Calculated properties

formula & symmetry & system & functional & remark & result & experiment \\
\hline
Ga6 S1 Se2 Te3 & - & free-standing 2D crystal, ε = +6% along the shortest lattice translation, zero transverse strain & DFT (PBE) & doubtful & ionization potential (IP) 5.72 eV & - \\
Ga1 In1 O4 Zn1 & R3m & -3% strain applied along the [11-20] axis & PET-MAD-S 1.6 (machine-learned potential) & - & E_strained − E_unstrained 5.725 meV per atom; uniaxial stress σ (positive in tension) -5.317 GPa & - \\
O4 Rb4 Sn1 & P-1 & +1% strain applied along the [100] axis & PBEsol0 & - & theoretical Eg 4.31 eV & - \\
HfSn2SiO8 & Cmm2 & - & MACE-MPA-0 (machine-learned potential) & - & E_f -2.46 eV atom⁻¹ & - \\
hexagonal Ni2In & P6_3/mmc & - & DFT-LDA & doubtful & density of states within about 0.2 eV of the Fermi energy 0.668 states/eV per atom & - \\
K2 Te1 & Fm-3m & - & DFT (PBE) & - & effective mass of electrons 0.30 m0 & - \\
Se1 Te1 Ti1 & - & free-standing 2D crystal & DFT (PBE) & - & E_f -0.78 eV atom⁻¹ & - \\
CaZrGa2Si2 & Imm2 & - & PET-OMat-S (machine-learned potential) & - & E_f -0.36 eV atom⁻¹ & - \\
β-HgS & - & with the lattice vectors of CdS & DFT (PBE) & - & polycrystalline longitudinal sound velocity 3.254 km/s; transverse sound velocity vt of the polycrystalline aggregate 1.394 km/s; ΘD (elastic) 158.1 K & unstrained HgS (cinnabar, P3121): longitudinal speed of sound = 2.4 km/s, transverse speed of sound = 1.27 km/s; unstrained HgS (phase not stated): Debye temperature = 152 K (calorimetric, extrapolated to 0 K) \\
Mo3 S4 Se4 W1 & - & free-standing 2D crystal & GFN1-xTB (tight binding) & - & theoretical min. direct gap 1.529 eV & - \\
Co1 Fe14 Ni1 & Cmmm & -1% isotropic strain within the (001) plane & SevenNet-0 (machine-learned potential) & - & E_strained − E_unstrained 2.301 meV per atom; avg. in-plane stress (+ = tension) -3.189 GPa & - \\
Y2TaNbO8 & C2 & +2.4% uniaxial strain along [100], other dimensions held & DFT (PBEsol) & - & E_strained − E_unstrained 5.140 meV per atom; uniaxial stress σ (positive in tension) 5.853 GPa & - \\
CdSnO3 & C2/m & - & PBE0@PBE & - & theoretical min. direct gap 2.957 eV & CdSnO3 (Pnma): band gap = 3.0 eV (powder) \\
S1 Ti1 & P-6m2 & +2% uniaxial deformation along [0001], cell otherwise fixed & DFT (PBEsol) & without LO-TO splitting & highest-frequency Γ mode without LO–TO splitting 373 cm⁻¹ & - \\
Ge5 N8 Si1 & F-43m & +1% isotropic strain within the (111) plane & DFT (PBE) & doubtful & hole eff. mass (directional harmonic avg.) 0.715 m0 & - \\
Mo1 S1 Se1 & P-6m2 & - & PET-OMat-S+D3(BJ) (machine-learned potential) & - & volume per atom 18.5 Å³/atom & - \\